At the HSE06@PBE level, a (11-20)-oriented rhombohedral Cs2O surface (No. 166) (10.6 Å film) shows a computed energy band gap of 1.81 eV. As measured, bulk Cs2O (R-3m) has a band gap of 2.0 eV (approximate).
At the GGA-PBE level, 2H-WTe2 shows a computed energy band gap of 0.81 eV. Experimentally, WTe2 (Pmn21) has a band gap of 0.07 eV (nanostructure, 1 layer, micro-focus laser ARPES at 30-40 K).
According to PBE0@PBE, monoclinic ordered Hf0.5Zr0.5O2 (No. 11) has a computed energy band gap of 6.97 eV.
According to GGA-PBEsol, trigonal AuCoAs2 (No. 164) has a computed energy band gap of 0.00 eV.
According to RPBE, a (100)-oriented monoclinic ordered RuGe0.5Si0.5 surface (No. 4) (19.2 Å film) has a computed energy band gap of 0.00 eV. In the lab, bulk RuGe0.5Si0.5 (alloy, P213) shows a band gap of 0.2 eV (electrical transport).
At the GGA-PBE level, a (100)-oriented orthorhombic ordered InTe0.5S0.5 surface (No. 31) (4.3 Å film) shows a computed energy band gap of 1.13 eV.
According to HSE06@PBE, a 2D form of 2H-WSSe (No. 186) (3 layers) has a computed energy band gap of 0.85 eV. In experiments on WSSe (P3m1), the optical gap is 1.9 eV (film, 1 layer, 0 K, photoluminescence).
According to GLLB-SC, the (10-10) surface of NiAs-type MgTe (P63/mmc) (14.5 Å film) has a computed energy band gap of 2.93 eV. Measurements on bulk MgTe (F-43m) find a band gap of 3.6 eV.